Simulation summary

| Crystal | Symmetry | Method | Remark | ΔH_f [eV atom⁻¹] | measured |
|---|---|---|---|---|---|
| cubic boron nitride | - | SevenNet-l3i5 (machine-learned potential) | - | -1.24 | formation enthalpy -266.9 kJ/mol (powder, 298.15 K, fluorine bomb calorimetry) |
| monoclinic NbWSe4 | Cm, no. 8 | PET-OMAD-S (machine-learned potential) | doubtful: it includes the strain energy of another functional's geometry | -0.75 | - |
| cubic Co3Ir | Pm-3m, no. 221 | GGA-PBE | doubtful: it includes the strain energy of another functional's geometry | 0.10 | - |
| NiCrO4 | C2/m | PBE+D3(BJ) | - | -1.19 | - |
| orthorhombic SnSi2Ge3 | Cmc2_1, no. 36 | GGA-PBE | - | 0.05 | - |
| monoclinic Ga5N2PSb2 | Cm, no. 8 | SevenNet-l3i5 (machine-learned potential) | - | 0.01 | - |
| tetragonal ordered LiAl0.5Ga0.5Te2 | I-4, no. 82 | DFT-LDA | doubtful: it includes the strain energy of another functional's geometry | -0.64 | - |
| ScInGa2O6 | Cm | GGA-PBEsol | - | -2.21 | - |